Formula, Symmetry, Case, Theory, Calculated smallest valence-to-conduction band gap at the same k-point [eV], experiment
B3As2Bi, P3m1, -, DFT (PBEsol), 0.733, -
calcium silver aluminum telluride (Ca2AgAlTe4), "I-42m, tetragonal", -, DFT (PBEsol), 1.725, -
gold(III) phosphate, "I-4, tetragonal", -, HLE16, 1.509, -
Cs2H2FI3, Fmm2, -, DFT-LDA, 3.269, -
rock-salt cadmium monosulfide, "Fm-3m, cubic", "biaxial ε_∥ = +2%, (001) plane", mBJ, 2.876, "unstrained CdS (wurtzite, P63mc): band gap 2.45 eV"
cadmium germanium nitride, "I-42d, tetragonal", -, DD-r2SCANH, 2.141, -
lithium silver indium telluride (LiAgIn2Te4), "I-4, tetragonal", -, PBE0, 2.220, -
indium gallium aluminum arsenide (InGa5AlAs7), "R3m, rhombohedral", -, HSE06 hybrid DFT, 1.097, -
rock-salt NaCl, Fm-3m, -, DFT-LDA, 5.069, band gap 9.0 eV
AlCsH6NaRb, "F-43m, cubic", "biaxial ε_∥ = -0.5%, (001) plane", DFT (PBEsol), 2.593, -
2H-copper aluminum dioxide, "P6_3/mmc, hexagonal", "biaxial ε_∥ = -2.4%, (11-20) plane", PBEsol+D3(BJ), 2.463, -
Al3NAs2, I-4m2, at 4 GPa, HSE06 hybrid DFT, 1.088, -
stannite copper cadmium germanium selenide, "I-42m, tetragonal", "biaxial ε_∥ = -1.2%, (001) plane", GW (G₀W₀@r2SCAN), 0.350, "unstrained Cu2CdGeSe4 (α, stannite type, I-42m): band gap 1.2 eV"
CaBi2O6, P-31m, "+1% biaxial strain in the (0001) plane, other dimensions held", DSH, 4.073, -
MgCd3Te4, P3m1, on the lattice of MgZn3Te4, GW (G₀W₀@PBE), 2.355, -
GaAl2As2Sb, Imm2, "+3.6% biaxial strain in the (010) plane, other dimensions held", r2SCAN meta-GGA, 1.087, -
InAl2GaAs2Sb2, Pm, -, GW (G₀W₀@r2SCAN), 0.866, -
BrF2Na, "P6_3/mmc, hexagonal", -, DFT-LDA, 1.328, -
aluminium tetraoxycarbide, "Cmc2_1, orthorhombic", uniaxially strained by -1% along [010], HSE06 hybrid DFT, 5.355, -
scheelite-type barium tungsten oxide, "I4_1/a, tetragonal", -, r2SCAN+SOC, 5.249, -
Cd3Mg3Se5Te, "P3m1, trigonal", -, r2SCAN+SOC, 1.172, -
KTlSSe, I212121, -, r2SCAN+D3(BJ)-ATM+SOC, 1.122, -
MgHgO2, R-3m, +1.2% uniaxial strain along [0001], DD-RSH-CAM, 4.523, -
cubic zirconium(IV) oxide, "Fm-3m, cubic", -, DFT-LDA, 3.656, "ZrO2 (monoclinic, P21/c): smallest direct gap 5.3 eV (electron energy loss spectroscopy)"